First-principles data

We ran r2SCAN+rVV10 on Rb2PbCl6 (space group Fm-3m, #225) and found that its volume is 28.9 Å³ per atom. When it is measured, the volume is 29.63 Å³/atom (diffraction).